First-principles data

Within r2SCAN, In2AlGaS6 (space group Cm) is found to have a computed lowest direct band-gap energy E_dir of 1.820 eV.
Within r2SCAN+D3(BJ), InGaSSe (space group No. 187) is found to have a computed lowest direct band-gap energy E_dir of 1.022 eV.
ordered SnS1.5Se0.5 (space group No. 8) (at a pressure of 6 GPa) was studied in HSE06@PBE, where its computed lowest direct band-gap energy E_dir equals 1.448 eV.
Cd5SeTe4 (space group R3m) (-1.6% biaxial strain in the (0001) plane) was studied in revPBE, where its computed lowest direct band-gap energy E_dir equals 0.497 eV. When unstrained Cd5SeTe4 (alloy, F-43m) is measured, the band gap is 1.43 eV (photoluminescence).
Within HSE06@PBE, Li2TaNbO6 (space group No. 148) (uniaxial [1-100] strain of +2.4%) is found to have a computed lowest direct band-gap energy E_dir of 4.757 eV.
bulk Janus 3R-MoSSe was studied in PBE, where its computed lowest direct band-gap energy E_dir equals 1.685 eV.
Within HSE06@PBE, silver(I) carbonate (space group No. 194) is found to have a computed lowest direct band-gap energy E_dir of 2.428 eV.
Within HSE06@PBE, CaSrPt2O6 (space group No. 187) is found to have a computed lowest direct band-gap energy E_dir of 3.597 eV.
GeSn2N4 (space group Pm) was studied in HSE06@PBE, where its computed lowest direct band-gap energy E_dir equals 1.678 eV.
InAlN2 (space group P3m1) (-1% biaxial strain in the (0001) plane) was studied in HSEsol, where its computed lowest direct band-gap energy E_dir equals 1.868 eV. When Al0.5In0.5N (alloy, wurtzite, P63mc) is measured, the optical gap is 2.56 eV (film, sputtered on sapphire, degenerate n-type 10^20-10^21 cm-3, Burstein-Moss shifted).
cadmium selenate (space group No. 63) (uniaxial [100] strain of +2.25%) was studied in PBE, where its computed lowest direct band-gap energy E_dir equals 2.027 eV.
Within rSCAN, a sheet of AsSbS3 is found to have a computed lowest direct band-gap energy E_dir of 1.247 eV.
Within LDA, Na3OCl (space group No. 221) ((111) plane strained biaxially by +2%) is found to have a computed lowest direct band-gap energy E_dir of 2.172 eV.
fresnoite-type Sr2TiSi2O8 was studied in PBE, where its computed lowest direct band-gap energy E_dir equals 4.086 eV.
wurtzite zinc(II) selenide (space group No. 186) ((0001) plane strained biaxially by +3%) was studied in PBE, where its computed lowest direct band-gap energy E_dir equals 1.003 eV. When unstrained ZnSe (wurtzite, P63mc) is measured, the band gap is 2.8 eV.
Within HSE06@PBE, Zr3Si5C8 (space group No. 81) (+1.5% (100) biaxial strain, out-of-plane dimension fixed) is found to have a computed lowest direct band-gap energy E_dir of 1.201 eV.